Simulation summary

| Crystal | Symmetry | System | Theory | Result | measured |
|---|---|---|---|---|---|
| TaNbMoP3 | Amm2 | - | GGA-PBEsol | density 8.495 g/cm3; nearest-neighbor distance averaged over all atoms 2.487 Å; lattice parameter along the a axis 3.265 Å; b lattice parameter 3.257 Å; c lattice constant 17.01 Å; mean bond length between the Nb site and its 6 nearest neighbours 2.508 Å | - |
| Ca2AlTaO6 | I4/m | -2% uniaxial strain along [100] | SevenNet-l3i5 (machine-learned potential) | E_strained − E_unstrained 3.200 meV atom⁻¹; stress along the uniaxial loading direction (positive for tension) -4.485 GPa | - |
| InCuSn2 | Pmma | - | LAK | electronic density of states near the Fermi level (within about 0.2 eV) 0.396 states/eV per atom | - |
| Fe2B | I4/mcm | - | SevenNet-l3i5 (machine-learned potential) | volume 9 Å3/atom | volume 9.24 Å³/atom (diffraction) |
| SrCaNb2O6 | P4/mmm | - | r²SCAN | E_form -3.0 eV per atom | - |
| rutile GeO2 | P42/mnm | +1.6% uniaxial strain along [100], other dimensions held | GW (G0W0@PBEsol) | calculated E_gap 3.5 eV | unstrained GeO2 (rutile, P42/mnm): band gap 4.68 eV |
| Cs2MgH2F2 | I4/mmm | -3% uniaxial strain along [001] | HSE06@PBE | calculated lowest direct bandgap 5.062 eV | - |
| In2SiO5 | Pnma | - | PBE+D4 | calculated lowest direct bandgap 2.111 eV | - |